Ba2ZrTiO6 in Amm2, +2% biaxial strain in the (100) plane by r2SCAN+rVV10 => volume per atom 14.3 A^3/atom
niobium zirconium oxide NbZrO<sub>4</sub> in Pc by MACE-MPA-0 (machine-learned potential) => volume per atom 11.3 A^3/atom
magnesium cadmium zinc oxide Mg<sub>2</sub>CdZn<sub>2</sub>O<sub>5</sub> in R3m, ordered, space group R3m, 30% unlike pairs by SevenNet-l3i5 (machine-learned potential) => Voigt–Reuss–Hill shear modulus 34.42 GPa, Hill Young's modulus E<sub>H</sub> 93.90 GPa, elastic stiffness coefficient c<sub>11</sub> 171.9 GPa, elastic stiffness coefficient c<sub>12</sub> 85.74 GPa, elastic stiffness coefficient c<sub>13</sub> 77.13 GPa, elastic stiffness coefficient c<sub>33</sub> 214.5 GPa
ZnTe in F-43m, +2.4% biaxial strain in the (001) plane by LDA => energy relative to the unstrained structure 5.707 meV per atom
strontium yttrium nickel oxide Sr<sub>4</sub>Y<sub>2</sub>Ni<sub>2</sub>O<sub>9</sub> in Fmmm by PBE+U => volume per atom 16.8 A^3/atom
manganese nickel palladium antimonide Mn<sub>2</sub>NiPdSb<sub>2</sub> in R3m by RPBE (remark: doubtful: it includes the strain energy of another functional's geometry) => formation energy per atom -0.24 eV per atom
magnesium metagermanate ilmenite, 2.5 GPa by HSE06@PBE => calculated band gap E<sub>g</sub> 5.99 eV [observed: MgGeO3 (Pbca) at ambient pressure: optical gap = 5.68 eV (polycrystal, 295 K, diffuse reflectance)]
scandium aluminum gallium nitride ScAlGaN<sub>3</sub> in C2/c by PET-MAD-S 1.6 (machine-learned potential) => Voigt–Reuss–Hill shear modulus 157.0 GPa, Hill Young's modulus E<sub>H</sub> 383.5 GPa
TiGeO<sub>4</sub> in F-43m by GW (G0W0@PBE) => calculated band gap E<sub>g</sub> 6.91 eV
chromium molybdenum oxide Cr<sub>3</sub>MoO<sub>12</sub> in R-3 by PET-OMAD-S (machine-learned potential) => Voigt–Reuss–Hill shear modulus 68.55 GPa, Hill Young's modulus E<sub>H</sub> 143.8 GPa, elastic stiffness coefficient c<sub>11</sub> 148.1 GPa, elastic stiffness coefficient c<sub>12</sub> 2.03 GPa, elastic stiffness coefficient c<sub>13</sub> 6.55 GPa, elastic stiffness coefficient c<sub>33</sub> 151.5 GPa
barium calcium osmium oxide Ba<sub>2</sub>CaOsO<sub>6</sub> in Fm-3m, under biaxial strain of +1.5% in the (111) plane by GGA-PBEsol => volume per atom 14.8 A^3/atom [observed: unstrained Ba2CaOsO6 (Fm-3m): volume = 14.60 Å³/atom (diffraction)]
CdGa<sub>2</sub>SiO<sub>6</sub> in P-3m1 by vdW-DF-cx => calculated band gap E<sub>g</sub> 0.37 eV